Calculations on BaSr (Pm-3m) with PBE+D4 yield an electronic DOS in a window of about ±0.4 eV centered on the Fermi energy of 1.428 states/eV per atom, a Voigt–Reuss–Hill shear modulus of 4.09 GPa, a Hill Young's modulus E_H of 10.72 GPa, a mixing energy relative to Sr and Ba in the Im-3m structure of -3.559 meV per atom and a Poisson's ratio (Voigt–Reuss–Hill average) of 0.310.

Calculations on Ga3AsN2 (Cmc2_1) with LDA (remark: doubtful: it includes the strain energy of another functional's geometry) yield a heat of formation of -0.48 eV per atom.

With r²SCAN, we obtain for the (11-20) surface of AlGa2As3 (P3m1) (4.0 Å film) a surface energy of 0.61 J/m^2.

Calculations on a v_{Se}⁰ center in tetragonal Cu2CdGeSe4 (vs. pure elements, 32 atoms/cell) with r²SCAN yield a formation energy E_f of 2.00 eV.

Calculations on a Si_{Ge}⁰ center (next to 3 Si and 1 Sn) in SnSi2Ge3 (P3m1) (vs. pure elements, 24 atoms/cell) with PBEsol yield a formation energy E_f of 0.10 eV.

Calculations on a cotunnite-type BaCl2(010) slab (4.7 Å thick film) with PBE yield a ⟨d_NN⟩ of 3.064 Å, a z_max − z_min of the slab's atomic positions of 2.937 Å and a shortest interatomic distance d_min of 3.064 Å.

With HSE06@PBE, we obtain for a chalcopyrite AgGaTe2(110) slab (6.7 Å thick film) a calculated band gap E_g of 1.42 eV. Experiment gives bulk AgGaTe2 (chalcopyrite, I-42d) a band gap of 1.32 eV (direct).

With PBE+D3(BJ), we obtain for a freestanding sheet of W3S4Se2 (Cm) (layer count 2) a calculated E_g (direct) of 1.320 eV.

With PET-OMat-S (machine-learned potential), we obtain for a v_{Sn}⁰ center in PbSnSTe (R3m) (vs. pure elements, 28 atoms/cell) a formation energy E_f of 0.93 eV.

With PBEsol, we obtain for corundum-type Rh2O3 a lattice parameter a of 5.118 Å, a length of lattice vector c of 13.84 Å, a ρ of 8.053 g/cm3, a ⟨d_NN⟩ of 2.025 Å and a shortest interatomic distance d_min of 2.025 Å. When Rh2O3 (R-3c) is measured, a = 5.11, c = 13.82 Å (corundum type) and the density is 8.2 g/cm³ (rhombohedral).

Calculations on a freestanding sheet of rhombohedral graphite (C) (layer count 4) with rev-vdW-DF2 (remark: doubtful) yield a vacuum work function of 4.46 eV. Measurements on C (graphene, P63/mmc) find a work function of 4.5 eV (monolayer, UPS).

With r2SCAN+rVV10, we obtain for BaPbCaWO6 (I-4) an orientationally averaged effective hole mass (harmonic average) of 1.368 mₑ and a maximum phonon frequency at Γ (simulation cell) of 828.1 cm-1.

With PBEsol, we obtain for an IrNiGe2(100) slab (Pmn2_1) (7.2 Å thick film) an electronic DOS in a window of about ±0.4 eV centered on the Fermi energy of 0.569 states/eV per atom.

With HSE06@PBE, we obtain for a sheet of WSSe (R3m) (2 layers) a calculated band gap E_g of 1.47 eV. Experiment gives WSSe (R3m) an optical gap of 1.77 eV (film, 1 layer, 295 K, micro-photoluminescence peak).

With SevenNet-l3i5 (machine-learned potential), we obtain for K2NiF4-type Cs2CdCl4 a heat of formation of -1.68 eV per atom. Measurements on it find a formation enthalpy of -1326 kJ/mol, or -1.963 eV/atom (powder, 298.1 K, solution calorimetry).

Calculations on the (11-20) surface of Ga3PAsSb (P3m1) (6.1 Å film) with HSEsol yield an electron affinity (EA) of 4.71 eV.